Calculated properties

| formula | space group | system | functional | remark | result | lab value |
|---|---|---|---|---|---|---|
| SnGeO4(010) surface | No. 65 | 13.1 Å thick film | PBEsol | - | ionization potential 7.48 eV | - |
| FePtNi2(110) surface | No. 47 | 6.3 Å thick film | r2SCAN | - | work function 5.09 eV | - |
| Bi2Te2S | No. 166 | - | PBE+D3 | doubtful: the gap is so narrow that the bands may be crossed or inverted | calculated band gap 0.11 eV | band gap = 0.22 eV (polycrystal, from the Seebeck coefficient against temperature) |
| WMoO6 | No. 6 | two-dimensional (2D) nanosheet, number of layers: 2 | LDA | doubtful | ionization potential 9.07 eV | - |
| TaMoS2Te2 | No. 187 | Nb substituting for Ta, sublattice concentration 1/4 | PBE+D3(BJ) | - | substitution energy -0.37 eV | - |
| GaAlN2 | - | (110) film, about 8 Å thick ({100} on the underlying cubic axes) | WC | - | ionization potential 4.40 eV | - |
| SnSi3Ge4 | P-43m | - | AM05 | - | energy of formation 0.06 eV per atom | - |
| MoTe2 | P21/m | - | PBE+D3(BJ) | - | volume 24.0 Å³ per atom | MoTe2 (P63/mmc): volume = 24.96 Å³/atom (diffraction) |
| titanium dioxide | No. 152 | - | SCAN | doubtful: it includes the strain energy of another functional's geometry | energy of formation -3.23 eV per atom | TiO2 (phase not stated): formation enthalpy = -939.7 kJ/mol (298.15 K) |
| Ta2PdSe6 | C2/m | sheet, 2 layers | PBE+D3(BJ) | - | cleavage energy 0.55 J/m² | - |
| In2SbBi | No. 11 | - | SevenNet-l3i5 (machine-learned potential) | - | volume 30.5 Å³ per atom | - |
| TaMoS3Se | No. 156 | neutral Mo vacancy, 24-atom simulation cell, with respect to the elemental phases | PBE+D3(BJ) | - | defect formation energy 5.78 eV | - |
| Hf4CN3 | No. 65 | O substituting for N (site 1 of 2), sublattice concentration 1/12 | rev-vdW-DF2 | - | density of states within about 0.4 eV of the Fermi level 0.259 states/eV per atom | - |
| yttrium orthoaluminate(11-20) surface | No. 167 | 5.3 Å thick film | HSE06@PBE | - | calculated band gap 5.66 eV | - |
| HfWO5 | No. 6 | - | revPBE | - | energy of formation -2.60 eV per atom | - |
| Na2Sn5Bi | No. 139 | - | MACE-MPA-0 (machine-learned potential) | doubtful: the cell and its end members may not have kept one structure | energy of mixing from NaSn3 and NaBi3 in the Pm-3m structure 2.910 meV/atom | - |